Task: estimate the r2SCANh result for BiSO in I4/mmm.
Answer: calculated bandgap 1.15 eV

Q: What does PET-OMat-S (machine-learned potential) give for Ti4AgSiN2 in P-6m2?
A: The G_Hill is 71.89 GPa, the E_VRH is 185.9 GPa, the C11 is 257.6 GPa, the C12 is 95.16 GPa, the C13 is 97.53 GPa and the C33 is 249.7 GPa.

Q: What does DFT-HSE06 give for Pt3RhHf2 in P4mm?
A: The ΔEf is -1.06 eV atom⁻¹.

Task: estimate the DFT-HSE06 result for PbBePAs in I212121.
Answer: calculated minimum direct band gap 0.599 eV

Q: What does rev-vdW-DF2+SOC give for theta-MnN in I4/mmm?
A: The net magnetic moment μ is 0.00 μB per atom.

Q: What does DFT (LDA) give for PtSnGe in F-43m?
A: The D(E) averaged from about 0.2 eV below to about 0.2 eV above EF is 0.403 states/eV per atom, the average band velocity magnitude at EF is 7.778 10⁵ m/s, the G_Hill is 17.51 GPa, the E_VRH is 50.18 GPa, the C11 is 157.9 GPa and the C12 is 107.5 GPa.

Q: What does PBEsol+SOC give for PtRh2Ir in I-4m2?
A: The calculated bandgap is 0.00 eV.

Task: estimate the PBEsol on HSE06 bands with spin–orbit coupling result for ZnLiCsS2 in I-4m2.
Answer: direction-averaged μe at 300 K 98.79 cm²/Vs, μe in the basal plane at 300 K 109.1 cm²/Vs and μe,∥c (300 K) 78.12 cm²/Vs

Task: estimate the DFT-HSE06 result for GaPtCoTi in I-4m2.
Answer: volume 13.5 Å3/atom

Task: estimate the DFT-r2SCAN result for Al3AgAs2Te2 in P-4m2 (+0.8% (100) biaxial strain).
Answer: calculated bandgap 1.16 eV

Measurements on SiC (4H, P63mc) find a thermal conductivity of 4.9 W/(cm K) (300 K).
Q: What does PET-OMat-S+D3(BJ) (machine-learned potential) give for SiC in Imm2?
A: The average lattice thermal conductivity at 300 K is 242.6 W/mK and the mean κ_lat of the monoisotopic crystal at T = 300 K is 261.4 W/mK.

When Si0.5Ge0.5 (alloy, amorphous) is measured, the optical gap is 1.43 eV (film, hydrogenated a-Si,Ge:H, about 50 at.% Ge, magnetron sputtered, Tauc plot).
Task: estimate the DFT-PBEsol result for ordered Si0.5Ge0.5 in P-6m2 (at p = 6 GPa).
Answer: calculated bandgap 0.20 eV

Q: What does DFT-HSE06 give for CrTi5 in Cmmm?
A: The D(E) averaged from about 0.2 eV below to about 0.2 eV above EF is 0.756 states/eV per atom.

Task: estimate the OFR2 result for ZnNaCs2F6 in Fm-3m (at p = 16 GPa).
Answer: volume 13.1 Å3/atom

Q: What does SevenNet-0 (machine-learned potential) give for Pb2SnSe2Te in P-3m1 (+3% biaxial strain in the (10-10) plane)?
A: The total energy per atom referenced to zero strain is 9.422 meV/atom and the mean in-plane stress (negative in compression) is 1.615 GPa.

In experiments on Ir3W (P63/mmc), the volume is 14.35 Å³/atom (diffraction).
Q: What does MACE-MPA-0 (machine-learned potential) give for D019 Ir3W in P63/mmc?
A: The volume is 14.7 Å3/atom.

Q: What does HSE12s give for AlCuMg in I4mm?
A: The G_Hill is 27.35 GPa, the E_VRH is 72.71 GPa, the C11 is 94.84 GPa, the C12 is 57.45 GPa, the C13 is 63.37 GPa and the C33 is 81.19 GPa.

Q: What does DFT-r2SCAN give for HfAgRbF6 in P312?
A: The lowest q = 0 optical phonon frequency ν_opt (minus sign if imaginary) is 15.10 cm⁻¹, the average high-frequency dielectric constant is 2.015, the long-wavelength index of refraction (isotropic average) is 1.420 and the extraordinary minus ordinary refractive index is -0.061.

Task: estimate the DFT (LDA) result for ZnNiAs in F-43m.
Answer: volume 14.2 Å3/atom

Task: estimate the DFT-PBEsol result for ordered LaNiGe0.5Si0.5 in P-6m2.
Answer: lowest q = 0 optical phonon frequency ν_opt (minus sign if imaginary) 76.40 cm⁻¹

Q: What does DFT (LDA) give for RuCaO4F in C2/m?
A: The ΔEf is -1.98 eV atom⁻¹.

Q: What does DFT-HSE06 give for NbZn2 in I4/mmm?
A: The ΔEf is -0.13 eV atom⁻¹.

Task: estimate the DFT-r2SCAN result for Ti2Ni5Pd in C222.
Answer: ΔEf -0.41 eV atom⁻¹

Q: What does PBEsol+DMFT give for ordered Mg3Ta0.5Nb0.5N3 in Amm2?
A: The max. long-lived d moment (PM state) is 0.025 μ_B and the largest instantaneous d-electron local moment is 1.527 μ_B.

Q: What does rMS-RPBEl give for Ga6InP5As2 in R3m?
A: The electron band mass is 0.10 m₀.

Q: What does MEAM (force field) give for L12 Ni3Mn (-2% strain applied along the [001] axis)?
A: The total energy per atom referenced to zero strain is 1.841 meV/atom and the tension-positive uniaxial stress is -2.576 GPa.

Task: estimate the N12 result for CdHg4Se2Te3 in I-4m2.
Answer: calculated bandgap 0.00 eV

Q: What does HSEsol give for HfZrRu2Sb2 in P-4m2 (+1.2% uniaxial strain along [110])?
A: The calculated bandgap is 0.00 eV.

Task: estimate the PET-OMAD-S (machine-learned potential) result for AgRuMo4W2 in Pmmm.
Answer: bulk modulus K 260 GPa

Q: What does DFT-PBEsol give for Ni4Pt4FeMn in P2/m (remark: not the ground state)?
A: The net magnetic moment μ is 0.88 μB per atom.

Q: What does PET-OMat-S+D3(BJ) (machine-learned potential) give for PbOsTaLi in F-43m?
A: The bulk modulus K is 177 GPa.

Task: estimate the rVV10 result for YFAt2 in Cm.
Answer: volume 30.1 Å3/atom